Q: What does PW91 give for Ge2SSe (P21/m) (biaxial ε_∥ = +1.2%, (001) plane)?
A: The harmonic average of the effective mass of holes over crystal directions is 0.637 m_0.

Q: What does SevenNet-0 (machine-learned potential) give for Ga2PAs (P3m1) (in the In2PAs lattice)?
A: The lowest q = 0 optical phonon frequency ν_opt (minus sign if imaginary) is 52.76 cm-1.

Q: What does PET-MAD-S 1.6 (machine-learned potential) give for hcp cadmium?
A: The volume is 22 Å3/atom.
As measured, it has a volume of 21.59 Å³/atom (diffraction).

Task: estimate the rev-vdW-DF2 result for SbBN2 (P-6m2) (in the AlBN2 lattice).
Answer: density of states within about 0.2 eV of the Fermi energy 0.250 states/eV per atom

Q: What does WC give for sodium lanthanum titanate (Fm-3m) (at a pressure of 6 GPa)?
A: The theoretical minimum direct band gap is 1.824 eV.

Q: What does LDA give for CoCuO4 (Amm2) (remark: doubtful: it includes the strain energy of another functional's geometry)?
A: The E_f is -0.7 eV/atom.

Q: What does PBEsol give for CoWP (Pnma)?
A: The volume is 12 Å3/atom.

Task: estimate the PBE result for MnCoNi6 (C2/m) (biaxial ε_∥ = +0.5%, (001) plane).
Answer: longest Co–neighbour distance in the first coordination sphere 2.518 Å and out-of-plane strain normal to (001) -0.467 %

Task: estimate the PBEsol result for Y2AlN3 (Immm) (remark: doubtful).
Answer: electron band mass 0.27 m_0

Q: What does LDA give for K2NiAs2 (Cmcm) (+1.2% biaxial strain in the (100) plane)?
A: The cell parameter a is 6.357 Å, the lattice constant b is 13.69 Å, the length of lattice vector c is 5.682 Å, the D_calc is 3.853 g/cm^3, the average nearest-neighbor distance is 2.678 Å and the d_min(K–first shell) is 3.153 Å.
When K2NiAs2 (Cmcm) is measured, a = 6.606, b = 13.867, c = 5.745 Å (diffraction, on the paper's own axes).

Task: estimate the PBE result for Si4GeC3 (P-43m) (remark: doubtful).
Answer: density of states within about 0.2 eV of the Fermi energy 0.116 states/eV per atom

Task: estimate the r2SCAN result for a two-dimensional structure of cobalt chloride (uniaxial Δa/a_0 = +4%, with a the shortest lattice vector).
Answer: ionization potential (IP) 7.0 eV

Task: estimate the r2SCAN result for GeSiO4 (Fmmm) (at a pressure of 16 GPa).
Answer: volume 17 Å3/atom

Task: estimate the PBE result for Au3In2 (P-3m1) (+1.2% biaxial strain in the (0001) plane).
Answer: volume 22 Å3/atom

Task: estimate the HSE06@PBE result for rutile tin dioxide (P42/mnm) (uniaxial strain ε = -1.5% along [001]).
Answer: theoretical electronic band gap 2.8 eV
As measured, unstrained SnO2 (rutile, P42/mnm) has a band gap of 3.8 eV (powder, UV-vis-NIR diffuse reflectance).

Task: estimate the PET-OMAD-S (machine-learned potential) result for Pb3C2Ge (P3m1).
Answer: lowest q = 0 optical phonon frequency ν_opt (minus sign if imaginary) 30.60 cm-1

Task: estimate the PBE+D3(BJ) result for tungsten disulfide (P63/mmc) (biaxial ε_∥ = -1.5%, (0001) plane).
Answer: out-of-plane strain normal to (0001) 0.497 %

Task: estimate the LDA result for WMoGeSi3 (P4mm).
Answer: volume 14 Å3/atom

Q: What does r2SCAN give for SrAl2Si2 (P-3m1)?
A: The cell parameter a is 4.187 Å, the length of lattice vector c is 7.444 Å, the D_calc is 2.905 g/cm^3, the average nearest-neighbor distance is 2.657 Å, the d_min(Si–first shell) is 2.525 Å and the longest Si–neighbour distance in the first coordination sphere is 2.577 Å.
In experiments on it, a = 4.183, c = 7.41 Å (single crystal, 90 K, single-crystal diffraction).

Q: What does HSE06 give for cubic perovskite lead metagermanate (uniaxial strain ε = +2% along [001])?
A: The theoretical minimum direct band gap is 2.790 eV.

Task: estimate the HSE06@PBE result for lithium trisulfide (Cmc21).
Answer: theoretical electronic band gap 2.5 eV

Task: estimate the vdW-DF-cx result for NiCoPt2 (Cmmm) (biaxial ε_∥ = -1%, (010) plane).
Answer: net magnetic moment μ 0.8 μB/atom

Q: What does PBE give for silica (I41/amd)?
A: The lowest q = 0 optical phonon frequency ν_opt (minus sign if imaginary) is 331.7 cm-1 and the mean clamped-ion dielectric constant is 3.272.
Measurements on SiO2 (phase not stated) find an electronic permittivity of 2.37.

Q: What does PBEsol give for WC-type TaC (P-6m2)?
A: The density of states within about 0.2 eV of the Fermi energy is 0.809 states/eV per atom, the ⟨v_F⟩ is 3.758 10⁵ m/s, the isotropic shear modulus μ (Hill approximation) is 146.6 GPa, the aggregate Young's modulus Y (VRH) is 380.2 GPa and the total energy with respect to the NaCl-type structure is 422.6 meV/atom.
In experiments on TaC (B1, Fm-3m), the shear modulus is 220 GPa (300 K). In experiments on TaC (Fm-3m), the Young's modulus is 560 GPa.